Calculated properties

Formula & Symmetry & Case & Theory & Remark & Volume per atom [A^3/atom] & measured \\
\hline
CuCoTi$_2$ & No. 123 & -2% biaxial strain in the (100) plane & SevenNet-0 (machine-learned potential) & - & 13.7 & - \\
PtSnS$_2$Se$_2$ & No. 156 & +1.2% uniaxial strain along [1-100] & PBE+D3(BJ) & - & 22.0 & - \\
SnMg$_2$SiO$_6$ & No. 146 & - & rigid-ion Morse (force field) & - & 10.3 & - \\
AlBe & No. 187 & at 8 GPa & DFT-LDA & - & 11.4 & - \\
ZnHg$_2$S$_3$ & No. 156 & - & DFT (PBE) & - & 24.6 & - \\
ordered InP$_{0.4}$As$_{0.6}$ & No. 44 & +1% biaxial strain in the (010) plane & DFT (PBE) & - & 28.7 & - \\
ordered Sn$_{0.25}$Si$_{0.25}$Ge$_{0.5}$ & No. 156 & P3m1 order with 75% unlike pairs & PET-OMat-S (machine-learned potential) & - & 25.9 & - \\
alpha2-AlTi$_3$ & - & -0.75% biaxial strain in the (0001) plane & DFT (PBE) & - & 16.5 & unstrained AlTi3 (P63/mmc): volume 16.72 Å³/atom (300 K, diffraction) \\
VTaSi2 & R-3m & - & MACE-MPA-0 (machine-learned potential) & - & 15.1 & - \\
TiZr$_2$O$_6$ & No. 164 & - & DFT (PBE) & - & 10.5 & - \\
ordered Sn$_{0.2}$Si$_{0.8}$C & No. 156 & - & PET-OMat-S (machine-learned potential) & - & 11.6 & - \\
TaNb5C6 & P-6 & -1% biaxial strain in the (0001) plane & r2SCAN meta-GGA & - & 12.1 & - \\
WGeSi & No. 107 & - & CHGNet 0.3.0 (machine-learned potential) & - & 14.7 & - \\
CdAuAlO4 & R3m & - & SevenNet-l3i5 (machine-learned potential) & - & 12.8 & - \\
NbKSe$_3$ & No. 160 & at 1.5 GPa & PET-MAD-S 1.6 (machine-learned potential) & - & 26.8 & - \\
2H-WS$_2$ & No. 194 & - & rev-vdW-DF2 & - & 18.0 & volume 17.68 Å³/atom (diffraction) \\
ScLu$_2$YO$_6$ & No. 146 & - & PET-OMat-S (machine-learned potential) & - & 14.2 & - \\
NiTiGe$_2$Si$_2$ & No. 5 & - & DFT-LDA & - & 13.8 & - \\
WLi$_2$O$_4$ & No. 227 & - & SevenNet-l3i5 (machine-learned potential) & - & 11.4 & WLi2O4 (C2/c): volume 10.36 Å³/atom (diffraction) \\
PdCo & No. 123 & +1% biaxial strain in the (001) plane & MACE-MPA-0 (machine-learned potential) & - & 13.5 & - \\
MoCoBa$_2$O$_6$ & No. 225 & +1% biaxial strain in the (001) plane & r2SCAN meta-GGA & doubtful: the cells may differ in a second way, such as a distortion that only some of them made, so their differences needn't come from the stated change & 13.1 & unstrained MoCoBa2O6 (Fm-3m): volume 13.22 Å³/atom (diffraction) \\
SiO$_2$ & No. 198 & +1.2% uniaxial strain along [110] & non-SCC DFTB (tight binding) & - & 13.8 & unstrained SiO2 (P213): volume 15.29 Å³/atom (diffraction) \\
Ni3In2PBr & R3m & +2% biaxial strain in the (0001) plane & DFT (PBEsol) & - & 16.8 & - \\
SnPbBa$_2$O$_6$ & No. 123 & -0.5% uniaxial strain along [110] & r2SCAN meta-GGA & - & 14.9 & - \\
BaCaHfTiO6 & I-4 & -3% biaxial strain in the (001) plane & MACE-MPA-0 (machine-learned potential) & - & 12.7 & - \\
NbLiSO & No. 25 & -0.8% uniaxial strain along [100] & MACE-MPA-0 (machine-learned potential) & - & 15.9 & - \\
In2GaAs3 & Cm & Imm2 order & DFT (PBE) & - & 27.6 & - \\
SnZnO$_3$ & No. 155 & - & DFT (PBEsol) & - & 11.4 & - \\
ordered GaP$_{0.5}$Sb$_{0.5}$ & No. 115 & - & r2SCAN meta-GGA & - & 24.3 & - \\
hexagonal close-packed Zn & - & - & PET-OMat-S (machine-learned potential) & doubtful: it relaxed to a cell whose proportions differ from the given one's by over 8% & 15.1 & volume 15.21 Å³/atom (diffraction) \\
In6NP3Sb2 & P3m1 & - & r2SCAN meta-GGA & - & 26.8 & - \\
Ni$_2$PtFe & No. 166 & - & EAM (force field) & - & 11.9 & - \\